compound, symmetry, method, result, observed
SbCl5, "P6_3/mmc, #194", optB86b-vdW, magnetic moment per atom 0.00 μ_B/atom, -
MnZrCl6, "R-3, #148", r2SCAN+U, crystal density 3.00 g/cc; energy above the lowest-energy combination of other phases 35 meV/atom, -
Na2Mn3I8, "R-3m, #166", r2SCAN+U+rVV10, V/N 35.4 Å3/atom, -
MgRu2Sb, "Fm-3m, #225", r²SCAN, energy above the lowest-energy combination of other phases 39 meV/atom; density of states at the Fermi level 0.35 per eV per atom, -
RbCuCrS4, "I-4, #82", r²SCAN, magnetic moment per atom 0.00 μ_B/atom, -
LiLuO2, "R-3m, #166", HSE, calculated minimum direct energy gap 6.46 eV, -
wurtz-stannite Ag2CdGeS4, -, r²SCAN, crystal density 4.77 g/cc; energy above the lowest-energy combination of other phases -10 meV/atom; cohesive energy of the solid 3.26 eV/atom, "density 4.8334 g/cm³ (orthorhombic, Pmn2_1, X-ray density)"
Ca5Mn3As2F10, "Cm, #8", r2SCAN+U, crystal density 3.83 g/cc; energy above the lowest-energy combination of other phases -17 meV/atom, -
YOI, "P4/nmm, #129", r2SCAN+D3, magnetic moment per atom 0.00 μ_B/atom, -
LiMgAlF6, "P312, #149", DD-r2SCANH, energy by which the lowest direct gap exceeds the band gap with the DD-r2SCANH functional 0.00 eV, -
beta-B2O3, Cmc21, HSE, bulk modulus calculated with the HSE06 hybrid functional 179 GPa; modulus of rigidity from HSE06 174 GPa; Young's modulus calculated with HSE06 395 GPa, "bulk modulus 169 GPa (powder, synchrotron X-ray diffraction in a diamond anvil cell); B2O3 (amorphous): Young's modulus 17 GPa; B2O3 (amorphous, glass): shear modulus 6.7 GPa (ultrasonic)"
Co2P, "Pnma, #62", r2SCAN+rVV10, E_form -0.42 eV/atom, formation enthalpy -188 kJ/mol (298 K)
KIrSe2, "P6_3/mmc, #194", GGA-PBE, crystal density 6.86 g/cc; cohesive energy of the solid 3.98 eV/atom, -
AcRhO3, "Pnma, #62", r²SCAN, V/N 13.1 Å3/atom, -
Ti5Al2C3, "R-3m, #166", r²SCAN, V/N 13.2 Å3/atom, -
Sr3Fe2O5Cl2, "I4/mmm, #139", r2SCAN+U, crystal density 4.67 g/cc; energy above the lowest-energy combination of other phases -18 meV/atom, -